Simulation summary

r2SCAN gives tetragonal CaSiN in P4/nmm a total magnetic moment per atom of 0.00 μB per atom.
r2SCAN gives monoclinic potassium lithium hafnium telluride KLiHfTe3 in P2_1/m a total magnetic moment per atom of 0.00 μB per atom.
DD-r²SCANH with spin-orbit coupling gives SbAsO4 in P21/m an offset of the lowest direct gap above the band gap computed with DD-r²SCANH of 0.27 eV.
r²SCAN+D4 gives monoclinic Te3Cl2 in P2/c a ρ_calc of 4.28 g/cm^3 and an energy above the lowest-energy combination of other phases of 45 meV/atom. Experiment gives Te3Cl2 (P21/c) a density of 4.9 g/cm³ (single crystal, observed density, direct density measurement).
PBE predicts that trigonal barium calcium iridium hydride BaCaIrH7 in P3m1 has a formation enthalpy of -0.56 eV/atom.
r2SCAN predicts that TlLaSe2 in R-3m has a formation enthalpy of -1.67 eV/atom.
r2SCAN gives LaAgH3 in Pm-3m a ρ_calc of 6.80 g/cm^3, an energy above the lowest-energy combination of other phases of 332 meV/atom, an atomization energy per atom of 2.98 eV/atom and a density of states at the Fermi energy of 0.30 per eV per atom.
a learned potential, on a structure that the potential relaxed and DFT didn't predicts that trigonal scandium magnesium indium boride ScMg6In3B8 in P3m1 has a V_MLIP (MLIP-relaxed geometry, not DFT-relaxed) of 13.61 Å³/atom, a ΔEf with both energy and relaxation from an ML potential instead of DFT of -0.247 eV/atom and a ML-potential decomposition energy (negative if stable, structure relaxed by the potential and not by DFT) of 23 meV/atom.
anisotropic Eliashberg theory in PBEsol gives NbRe in Pm-3m an anisotropic Eliashberg Tc of 0.0 K. Experiment gives NbRe (phase not stated) a superconducting temperature of 3.8 K (not the cubic chi phase).
r2SCAN gives triclinic Na2S2O8 in P-1 an atomic volume of 12.8 Å³/atom. Experiment gives it a volume of 12.66 Å³/atom (150 K, diffraction).
r²SCAN+rVV10 gives tetragonal rubidium thallium fluoride Rb2TlF3 in I4/mmm an atomic volume of 21.5 Å³/atom.
r2SCAN gives tetragonal ordered Mg0.8Zn0.2O in I4/mmm a CBM effective mass of 0.39 m0.
r2SCAN gives Ca(IO3)(OH) in P1 a total magnetic moment per atom of 0.00 μB per atom.
r2SCAN predicts that rhombohedral CdZr(BO3)2 in R-3 has a ρ_calc of 4.86 g/cm^3, an energy above the lowest-energy combination of other phases of -4 meV/atom and an atomization energy per atom of 6.33 eV/atom.
r²SCAN+rVV10, averaged at 300 K predicts that orthorhombic lithium tin iodide LiSnI3 in Imm2 has an average effective mass of holes of 0.50 m0.
rev-vdW-DF2 gives RbLiSnO2 in C2/m a ρ_calc of 4.27 g/cm^3 and an energy above the lowest-energy combination of other phases of 33 meV/atom.
PBEsol predicts that K4MgMoN4 in Pban has a total magnetic moment per atom of 0.00 μB per atom.
r²SCAN+rVV10 gives orthorhombic ZnSnN2 in Pna2_1 a CBM effective mass of 0.08 m0.
r²SCAN+rVV10 gives monoclinic LiCl3·2H2O in P2/m a lowest zone-center optical phonon frequency of -75 1/cm and a highest phonon frequency at Γ with the non-analytical term correction of 3728 1/cm.
r2SCAN predicts that orthorhombic Ca6GeN2Se in Cmmm has a CBM effective mass of 0.31 m0.
r²SCAN+rVV10 gives hexagonal strontium gallium iodide Sr2Ga2I in P6_3/mmc a calculated electronic band gap of 0.00 eV.
HSE06 predicts that KCd4As3 in P4/mmm has a calculated electronic band gap of 0.48 eV.
r2SCAN predicts that delafossite CuScO2 in R-3m has an electron density-of-states effective mass of 1.94 m0, a smallest principal value of the conduction-band effective mass tensor of 0.71 m0, a largest principal value of the conduction-band effective mass tensor of 0.84 m0, an energy of the next band above the CBM at the same k-point, relative to the CBM of 1.52 eV, a hole DOS mass of 13.30 m0 and a minimum eigenvalue of the hole effective-mass tensor of 1.70 m0.
r²SCAN+D4 gives tetragonal silver mercury aluminum selenide AgHg2AlSe4 in I-42m a smallest separation ΔE_min to the next band for near-edge hole states of 0.00 eV, a minimum eigenvalue of the hole effective-mass tensor of 1.13 m0, a highest hole effective mass in any crystal direction of 1.16 m0 and a splitting between the top two valence bands at the VBM of 0.08 eV.